First-principles data

Calculations on a nanosheet of CrSBr with r2SCAN meta-GGA yield a maximum atom-resolved spin moment of 3.070 μ_B.
Calculations on Cs_Ba in cubic double perovskite OsNaBa2O6 (1 in 8) with HSE06 hybrid DFT yield a maximum atom-resolved spin moment of 0.330 μ_B.
Calculations on a nanosheet of CrAsS4 with DFT (PBE) (remark: not the ground state) yield a maximum atom-resolved spin moment of 2.632 μ_B.
Calculations on a (001) slab of epsilon-FeSi (11.1 Å film) with r2SCAN meta-GGA yield a maximum atom-resolved spin moment of 2.508 μ_B.
With DFT (PBEsol), we obtain for a (001) slab of chromium fluoride (CrF2) (#14) (11.8 Å film) a maximum atom-resolved spin moment of 3.081 μ_B.
Calculations on Bi2MnSe2Te2 (#166) with LDA (VWN) yield a maximum atom-resolved spin moment of 4.201 μ_B.
Calculations on hafnium titanium niobium oxide (Hf2TiNbO8) (#119) with DFT (PBEsol) yield a maximum atom-resolved spin moment of 0.459 μ_B.
Calculations on copper chromium sulfide (CuCrS2) (#160) with DFT-LDA yield a maximum atom-resolved spin moment of 3.174 μ_B. In the lab, it shows an ordered moment of 2.37 μB (for Cr, by neutron diffraction).
Calculations on a sheet of GeCrTe3 (R-3) (2 layers) with LDA+U yield a maximum atom-resolved spin moment of 3.449 μ_B.
Calculations on WVS2Te2 (P-6m2) with HSE06 hybrid DFT yield a maximum atom-resolved spin moment of 0.962 μ_B.
Calculations on v_Nb^0 in NbS2Cl2 (#12) (30-atom cell) with DFT (PBE) yield a maximum atom-resolved spin moment of 0.223 μ_B.
With PBEsol+U, we obtain for ruthenium niobium oxide (RuNbO4) (#22) a maximum atom-resolved spin moment of 0.185 μ_B.
With DFT (PBEsol), we obtain for titanium vanadium oxide (Ti3VO8) (#12) a maximum atom-resolved spin moment of 0.663 μ_B.
Calculations on gadolinium chloride (GdCl3) (#176) with DFT-LDA yield a maximum atom-resolved spin moment of 7.077 μ_B.
Calculations on lithium cobalt chloride (Li6CoCl8) (#139) with DFT (PBE) yield a maximum atom-resolved spin moment of 2.495 μ_B.
With DFT (PBEsol), we obtain for Sb substituting for Ge in GeSi2N4 (Cc) (1 in 4) a maximum atom-resolved spin moment of 0.181 μ_B.
With r2SCAN meta-GGA, we obtain for lanthanum iron oxide (La3FeO6) (#146) a maximum atom-resolved spin moment of 3.938 μ_B.
With DFT (PBE), we obtain for N_O (site 4 of 4) in bismuth titanium tungsten oxide (Bi2TiWO8) (#5) (6.25% N) (remark: doubtful) a maximum atom-resolved spin moment of 0.500 μ_B.
With DFT (PBEsol), we obtain for a (0001) slab of 1T-MnLi2O2 (20.9 Å film) a maximum atom-resolved spin moment of 4.419 μ_B.
With DFT (PBEsol), we obtain for 2H-MnBaO3 (#194) (remark: not the ground state) a maximum atom-resolved spin moment of 2.686 μ_B. Experiment gives MnBaO3 (P63/mmc) an ordered moment of 1.31 μB (for Mn, 1.7 K, neutron powder diffraction).
Calculations on lithium copper fluoride (LiCu2F5) (#63) with HSE06 hybrid DFT yield a maximum atom-resolved spin moment of 0.834 μ_B.
With r2SCAN+rVV10, we obtain for β-TiCl3 a maximum atom-resolved spin moment of 0.097 μ_B.
With r2SCAN meta-GGA, we obtain for a (110) slab of LiAg intermetallic (about 11 Å thick, with Gd for the outermost Li) a maximum atom-resolved spin moment of 7.412 μ_B.
Calculations on manganese vanadium oxide (Mn2V2O7) (#12) with PBEsol+U yield a maximum atom-resolved spin moment of 4.474 μ_B. Measurements on Mn2V2O7 (alpha, triclinic, P-1) find an ordered moment of 5.19 μB (single crystal, for Mn, 4 K, single-crystal neutron diffraction refinement).